[hybrid DFT (HSE06)] Pd6La2B (R-3m), C_B, 1 in 4: density of states within about 0.4 eV of the Fermi level = 0.254 states/eV per atom
[DFT-PBEsol] fcc Ni: density of states within about 0.4 eV of the Fermi level = 1.508 states/eV per atom, spin polarisation near the Fermi level = -65.46 %, largest spin moment on one atom = 0.649 μB; vs lab value: ordered moment = 0.6 μB (fcc, for Ni, 0 K, neutron diffraction)
[DFT (r2SCAN)] cubic Laves phase Cr2Ta: lattice constant a = 6.882 Å; vs lab value: a = 6.961 Å (C15 Cu2Mg type, low-temperature phase)
[DFT (LDA)] Mg2Ge (P-62m): formation energy = -0.19 eV/atom; vs lab value: Mg2Ge (Fm-3m): formation enthalpy = -103 kJ/mol (least negative of the published measurements)
[DFT (r2SCAN)] Na2TlBiI6 (R3), neutral I vacancy (site 2 of 2), 30-atom cell: net spin moment of the cell = 1 μB, largest spin moment on one atom = 0.473 μB
[DFT (r2SCAN)] In5GaP2As4 (P3m1), neutral In-on-P antisite (next to 4 In), 36-atom cell (remark: doubtful: the moment doesn't fit the electron count, so bands are partly filled on this k-mesh): net spin moment of the cell = 1.556 μB, largest spin moment on one atom = 0.223 μB
[hybrid DFT (HSE06)] Ba2SrIn2As4 (C2/m), (010) surface, 8.7 Å film: calculated band gap = 0.19 eV
[optB88-vdW] Pt6Rh2CoSc3 (C2/m) (remark: doubtful: it includes the strain energy of another functional's geometry): formation energy = -0.89 eV/atom